Calculated properties

According to HSE06, hexagonal CdS has a computed lowest direct bandgap of 2.297 eV. Experimentally, it has a band gap of 2.41 eV.

According to GFN1-xTB (tight binding), ordered Sn0.5Ge0.5 (P63mc) (+1.6% uniaxial strain along [11-20]) has a lowest optical-branch frequency at the BZ center (negative for an imaginary mode) of 27.73 cm^-1.

According to PBEsol, CaMgSi (Pnma) (-0.75% biaxial strain in the (001) plane) has a longest Ca–neighbour distance in the first coordination sphere of 3.436 Å and an out-of-plane strain normal to (001) of 0.484 %.

According to PBE+U, WEuLuC2 (Pnma) has a largest local spin magnetic moment μ_spin of 6.670 μ_B.

At the LDA level, CsBiF4 (R-3m) (+1.5% shear strain between [0001] and [1-100]) shows a computed lowest direct bandgap of 4.388 eV.

At the PBE+U level, NiK2O2 (I4/mmm) (-3% biaxial strain in the (001) plane) shows a lowest optical-branch frequency at the BZ center (negative for an imaginary mode) of 85.61 cm^-1.

According to PET-OMat-S+D3(BJ) (machine-learned potential), ordered In0.25Ga0.75Te (P3m1) has a ΔH_f of -0.3 eV per atom.

According to PW91, Ni6CoPd (P4/mmm) has a magnetization M of 0.7 μB/atom.

According to PET-OMat-S (machine-learned potential), AlScO3 (C2/m) (+4.5% biaxial strain in the (001) plane) has an atomic volume of 12 Å^3/atom. Measurements on unstrained AlScO3 (Pnma) find a volume of 9.30 Å³/atom (293 K, diffraction).

At the GFN1-xTB (tight binding) level, Mo2W2S7Se (Pm) shows a computed lowest direct bandgap of 1.486 eV.

According to PBEsol, 6H-SiC has a computed lowest direct bandgap of 3.015 eV. Measurements on SiC (cubic, F-43m) find a smallest direct gap of 6.0 eV (300 K).

According to PET-MAD-S 1.6 (machine-learned potential), SnCs2I6 double perovskite (-0.75% biaxial strain in the (001) plane) (remark: without LO-TO splitting) has a top zone-centre optical mode of 159 cm^-1.

At the PBE level, WC-type NbN (-2.4% biaxial strain in the (10-10) plane, other dimensions held) shows a lowest optical-branch frequency at the BZ center (negative for an imaginary mode) of 549.8 cm^-1.

At the PBEsol level, Hf2N2S (P63/mmc) shows a Debye temperature derived from elastic moduli of 393.2 K.

At the PBEsol level, NbHf2VO8 (I-4) (on the lattice of AlHf2NbO8) shows a largest local spin magnetic moment μ_spin of 1.354 μ_B.

According to PBE+rVV10L, Ru2Br3I3 (Amm2) (+1.6% biaxial strain in the (100) plane) has a density of electronic states g(E) within roughly 0.2 eV on either side of the Fermi level of 0.768 states/eV per atom.

According to PBE+U, CrKO2F (P21/m) has a unit cell dimension a of 3.808 Å, a b-axis lattice constant of 6.828 Å, a lattice constant c of 7.666 Å and a conventional unit cell angle β of 103.8 degrees.

At the LDA level, HfWS2Se2 (P3m1) shows a density of electronic states g(E) within roughly 0.2 eV on either side of the Fermi level of 0.169 states/eV per atom.

At the PBEsol level, W2GeSi3 (Amm2) (-1.5% biaxial strain in the (100) plane) shows a computed band gap of 0.0 eV.

According to PBEsol, ordered Sn0.125Si0.875 (P3m1) (+2% biaxial strain in the (0001) plane) has a unit cell dimension a of 3.994 Å, a lattice constant c of 12.91 Å, a density of 2.935 g/cm^3, an average nearest-neighbour interatomic distance of 2.395 Å, a d_min(Sn–first shell) of 2.523 Å and a longest Sn–neighbour distance in the first coordination sphere of 2.595 Å.

At the PBEsol level, SnBaAg2S4 (C2/m) (remark: doubtful) shows a density of electronic states g(E) within roughly 0.2 eV on either side of the Fermi level of 0.325 states/eV per atom.

According to PBE, AlGa4In3As8 (Pm) (-2% biaxial strain in the (001) plane) has an atomic volume of 25 Å^3/atom.

At the PBE level, MoN (P63/mmc) (+3% biaxial strain in the (0001) plane) shows a density of electronic states g(E) within roughly 0.2 eV on either side of the Fermi level of 0.432 states/eV per atom, a total energy per atom referenced to zero strain of 35.39 meV/atom and a direction-averaged in-plane stress σ_ip (positive for tension) of 18.00 GPa.

At the PBE level, VTaSe5 (I4mm) (at 2 GPa) (remark: doubtful) shows a magnetization M of 0.0 μB/atom.

At the PBEsol level, ordered Sc0.5Al0.5N (Pna21) (remark: doubtful) shows a directionally averaged hole effective mass (harmonic mean) of 0.826 m_0.

At the MACE-MPA-0 (machine-learned potential) level, ZrTi5CrN7 (I4mm) shows a B_0 of 228 GPa.

According to PET-OMAD-S (machine-learned potential), V2HfSi6 (C222) has a lowest optical-branch frequency at the BZ center (negative for an imaginary mode) of 120.9 cm^-1.

According to PBE+D3(BJ), ordered Mg0.5Zn0.5F2 (Cmmm) has a CBM effective mass of 0.51 m_0.

According to LDA, Co3Ti3Ge2Si (P-6) has a density of electronic states g(E) within roughly 0.2 eV on either side of the Fermi level of 0.778 states/eV per atom.

At the PBEsol level, CaZn2PBi (Pmmm) shows a density of 5.986 g/cm^3, an average nearest-neighbour interatomic distance of 2.604 Å, a unit cell dimension a of 3.777 Å, a b-axis lattice constant of 5.422 Å, a lattice constant c of 5.565 Å and a Bi-site bond length averaged over the 2 nearest neighbours of 3.044 Å.

According to PBEsol, Ni3PdSi4 (Pm) (+2% uniaxial strain along [001]) has an atomic volume of 13 Å^3/atom.

At the LDA level, TaK2Cl6 (Fm-3m) shows a computed band gap of 0.0 eV.